ordered Hf0.5Ti0.5Si (Pmc21), +2.4% uniaxial deformation along [100] by GGA-PBEsol -> volume 15.9 Å³/atom
YIn4N5 (I4/m), -0.75% (001) biaxial strain by PET-MAD-S 1.6 (machine-learned potential) -> volume 12.9 Å³/atom
SnTi3O8 (P-4) by SevenNet-0 (machine-learned potential) -> volume 24.6 Å³/atom
GeSi2O6 (C222), at 2 gigapascals by GGA-PBE -> volume 14.6 Å³/atom
ordered Hg0.5Zn0.5S0.25Se0.75 (Pm) by Stillinger-Weber (force field) -> volume 24.6 Å³/atom
Pb4SSe3 (Pmm2) by rev-vdW-DF2 -> volume 28.7 Å³/atom
GaAl2BN4 (Pm), at 12 gigapascals by PET-OMat-S (machine-learned potential) -> volume 9.2 Å³/atom
manganese (Mn) (I4/mmm), at 6 gigapascals by DFT-LDA -> volume 9.9 Å³/atom; vs measured: Mn (I-43m) at ambient pressure: volume = 12.20 Å³/atom (diffraction)
ThGa12 (Fm-3m) by GGA-PBEsol -> volume 21.8 Å³/atom
Ni2Pt2GeSi3 (Pm), -0.8% uniaxial strain along [010] by RPBE -> volume 14.5 Å³/atom
ordered In0.5Ga0.5Se0.5Te0.5 (Ima2), -1.2% (001) biaxial strain by GGA-PBEsol -> volume 26.0 Å³/atom
ordered W0.5Mo0.5O3 (Amm2), +3% uniaxial deformation along [010] by PET-OMat-S (machine-learned potential) -> volume 14.5 Å³/atom
LiAg2AsO4 (I-42m) by GGA-PBE -> volume 13.8 Å³/atom
PtNi2Si6 (P-3m1) by SevenNet-0 (machine-learned potential) -> volume 14.2 Å³/atom
ZrTa2N3 (C2/m), +1.5% uniaxial strain along [001] by GGA-PBE -> volume 11.2 Å³/atom
Hf2SnSe6 (Immm), at 1 GPa by MACE-MPA-0 (machine-learned potential) -> volume 23.6 Å³/atom